Calculated properties

When Ba3(BO3)(PO4) (P63mc) is calculated with G0W0 with spin-orbit coupling, the calculated band gap is 5.9 eV.
We ran r2SCAN on Ca12Ti11SiB24O72 (P-1) and found that its formation energy is -3.0 eV per atom.
When La2Zn2O5 (Pnma) is calculated with r2SCAN, of the electrons alone, at long wavelengths, the birefringence is 0.030 and the refractive index is 2.105.
When NiSeO4 (Cmcm) is calculated with r2SCAN, the volume is 12 Å³ per atom. In the lab, NiSeO4 (Cmcm) shows a volume of 11.58 Å³/atom (diffraction).
We ran r2SCAN+U on a (001) slab of WMnYRbO6 (P21) and found that its adsorption energy of H on an anion is 0.25 eV.
When Cu2SeCl (I-42d) is calculated with HSE06+D3, the volume is 20 Å³ per atom.
We ran r2SCAN+U on a (010) slab of BaMnF4 (barium manganese fluoride) (Cmc21) and found that its ionization energy is 5.5 eV.
We ran r2SCAN on PdLaKO3 (C2/m) and found that its calculated least direct gap is 1.18 eV.